Crystal	Space group	System	Functional	Result
Sc2Zr2Mn3Ni3Ru2	P-6m2	-	r²SCAN	bulk modulus B_0 133 GPa
TaS	P-6m2, No. 187	compare: mixture	PBEsol against the same mixture relaxed again	formation energy with respect to competing phases (PBEsol) 136 meV per atom
CaY₄Si₃O₁₃	P-3, No. 147	-	r2SCAN+rVV10	theoretical density 4.49 g cm⁻³; energy above the convex hull of competing phases -26 meV per atom; energy of cohesion 7.02 eV per atom
Ag6Mn5FeF36	P-1	-	r2SCAN+U	atomic volume 12.8 Å^3/atom
Zr3Ta2Ga3C	P63/mcm	pH: 7	a Pourbaix diagram (r2SCAN, with tabulated energies of ions and oxides)	aqueous decomposition free energy ΔG_pbx at 1.23 V and pH 7 7.38 eV per atom; fraction of non-O, non-H atoms dissolved or released as gas at pH 7 and 1.23 V 11 %; PBR based on oxygen-containing solid products (pH 7, 1.23 V) 1.7
IrSn2	Cmce	-	r²SCAN	ΔE_f -0.27 eV per atom
Y₂Sc₄WN₈	C2/m, No. 12	-	r²SCAN	magnetization M 0.00 Bohr magnetons per atom
MoB₄	R-3m, No. 166	H interstitial (Hᵢ)	r²SCAN	ΔM_tot of the cell on adding one H atom 0.00 Bohr magnetons